Simulation summary

ZnS (R3m, #160) | PBE | V/N 20.3 Å³ per atom; vs experiment: ZnS (4-layer polytype, P63mc): volume = 19.81 Å³/atom (diffraction)
AlGaAsSb (P3m1, #156), Cd incorporated on the Al sublattice (Cd_Al), 1 in 9 | LDA (remark: doubtful) | total magnetic moment per cell 0.000 Bohr magnetons | highest spin magnetic moment among all atomic sites 0.000 Bohr magnetons
GaInN2 (R3m, #160), neutral antisite In on the Ga sublattice (In_Ga), 28-atom cell, from the pure elements | revPBE (remark: doubtful: it includes the strain energy of another functional's geometry) | energy of formation 1.24 eV
SnZnSe2 (R3m), sheet, 1 layer | PBE+D3(BJ) (remark: doubtful) | IP 5.25 eV
Fe, slab model of the (001) surface, about 7 Å thick, with Mn for the outermost Fe | PBEsol | net magnetic moment μ 2.47 μ_B/atom
Ta2MgO6 (P4_2/mnm, #136), (100) surface, 7.1 Å film | HSE06@PBE | IP 9.23 eV
YSc2InN4 (C2/m) | PBEsol | shortest interatomic distance 2.235 Å
CdPbTe2 (R-3m, #166) | PBEsol | lattice constant a 4.404 Å | c lattice constant 21.46 Å | mass per unit volume 7.945 g cm⁻³ | avg. NN distance r_NN 3.066 Å | shortest interatomic distance 3.020 Å